DFT results

* NiGe2 (Cmce), -1% biaxial strain in the (001) plane: vdW-DF-cx (remark: doubtful) energy relative to the unstrained cell 2.713 meV/atom
* GeSiN2O (Cm, No. 8), (001) plane strained biaxially by +3%: DFT (PBE) mean in-plane stress, positive in tension 8.405 GPa
* NaCa2LaTi4O12 (P-42m), -0.8% biaxial strain in the (100) plane: HSE06+D3(BJ)-ATM theoretical smallest direct gap 3.357 eV
* PbGeSi2O8 (C2, No. 5): DFT (PBEsol) (remark: doubtful) hole mass (harmonic mean over directions) 4.410 m_e
* indium gallium cadmium oxide (InGaCdO4) (R3m, No. 160), keeping the InGaZnO4 lattice: CHGNet 0.3.0 (machine-learned potential) (remark: without LO-TO splitting) top optical phonon 641 cm-1
* Ge3Si5 (Amm2, No. 38): PET-OMAD-S (machine-learned potential) volume 20.9 Å³/atom
* Hg5S3Te2 (R3m, No. 160): HSE06 hybrid DFT theoretical band gap 0.00 eV
* hafnium titanium nitride (HfTiN2) (Pmmn, No. 59): r2SCAN meta-GGA (remark: without LO-TO splitting) top optical phonon 683 cm-1
* CSi5 (P-6m2), -0.5% biaxial strain in the (0001) plane: Tersoff (force field) volume 16.2 Å³/atom
* indium aluminum nitride (InAl7N8) (Cm, No. 8), keeping the GaAl7N8 lattice: r2SCAN meta-GGA theoretical smallest direct gap 4.044 eV
* B4SbP3 (P-43m), +3% biaxial strain in the (110) plane: PBE+D3(BJ) mean electron mass 0.32 m_e
* intermetallic PdZnAl (F-43m, No. 216): DFT (PBEsol) density of states within about 0.2 eV of the Fermi level 0.404 states/eV per atom, mean Fermi velocity 10.31 10⁵ m/s, shear modulus (Hill average) 13.00 GPa, Young's modulus (Hill average) 37.57 GPa, elastic constant C11 127.9 GPa, elastic constant C12 104.7 GPa
* intermetallic Sc2CoZn4Pb4 (Pmm2, No. 25): SevenNet-l3i5 (machine-learned potential) volume 21.1 Å³/atom
* potassium tantalum vanadium oxide (K2TaVO6) (Amm2, No. 38): DFT (PBEsol) mean electron mass 0.75 m_e
* Na3PSe3 (P213, No. 198): DFT (PBE) (remark: doubtful) hole mass (harmonic mean over directions) 5.820 m_e
* intermetallic PdCoNi2 (P-6m2, No. 187): TPSS net moment 0.84 μB/atom
* TaVCSi (R3m, No. 160): DFT (PBEsol) density of states within about 0.2 eV of the Fermi level 0.902 states/eV per atom, mean Fermi velocity 3.484 10⁵ m/s
* Ti3Ta2Nb3C4 (P3m1), +2.4% biaxial strain in the (0001) plane: PET-OMAD-S (machine-learned potential) volume 13.8 Å³/atom
* Zn3SeTe2 (C222, No. 21): r2SCAN meta-GGA (remark: doubtful) hole mass (harmonic mean over directions) 0.340 m_e
* AgScF4 (P4/mmm), at 8 GPa: DFT (PBEsol) lattice constant a 3.824 Å, lattice constant c 6.210 Å, density 4.184 g/cm³, mean distance to the nearest neighbour 2.099 Å, shortest distance from F to its first shell of neighbours 1.912 Å, longest distance from F to its first shell of neighbours 1.962 Å
* In4AsSb3 (P-4m2, No. 115): PET-MAD-S 1.6 (machine-learned potential) energy of formation -0.26 eV/atom
* GaIn2AsSb2 (Imm2): PET-OMAD-S+D3(BJ) (machine-learned potential) elastic Debye temperature 208.7 K
* MgCdZn2Te4 (Pm): DFT (PBE) mean electron mass 0.10 m_e
* perovskite-type RbNbO3 (Amm2): DFT-LDA volume 12.9 Å³/atom; vs experimental value: volume = 13.63 Å³/atom (300 K, diffraction)